## MgZn$_{4}$O$_{5}$ (Immm), ε$_{biax}$ = +1% in the (001) plane
DFT-PBEsol results
V/N: 9.8 A^3/atom

## Cd3MgS2Se2 (Cmmm), -0.5% uniaxial strain along [010]
DFT-r2SCAN results
V/N: 21.1 A^3/atom

## HfPd$_{2}$In (P4/mmm), ε$_{biax}$ = +0.8% in the (001) plane
DFT-PBEsol results
V/N: 17.8 A^3/atom

## Ta2Sn3S2Se8 (P3m1)
r²SCAN+rVV10 results
V/N: 24.1 A^3/atom

## C$_{15}$H$_{30}$InN$_{3}$O$_{3}$S$_{3}$ (P-1)
HSE06+D3 results
remark: doubtful: the cell isn't fully relaxed
V/N: 10.0 A^3/atom

## Ba2YNbO6 (Fm-3m), +0.5% uniaxial strain along [111]
DFT-PBEsol results
V/N: 14.9 A^3/atom
observed: unstrained Ba2YNbO6 (Fm-3m): volume = 14.99 Å³/atom (diffraction)

## BaSrCrSnO$_{6}$ (F-43m)
DFT-PBEsol results
V/N: 12.5 A^3/atom

## Sc$_{5}$OsPd$_{4}$ (P4/mmm)
DFT-HSE06 results
V/N: 17.6 A^3/atom

## InGaAl3P5 (R3m), +1.2% biaxial strain in the (0001) plane
DFT-r2SCAN results
V/N: 21.8 A^3/atom

## WPt3 (P4/mmm)
BEEF-vdW results
V/N: 15.8 A^3/atom

## cubic barium zirconate
vdW-DF-C09 results
V/N: 14.7 A^3/atom
observed: volume = 14.73 Å³/atom (diffraction)

## MgCu2F6 (P-31m)
CHGNet 0.3.0 (machine-learned potential) results
V/N: 11.4 A^3/atom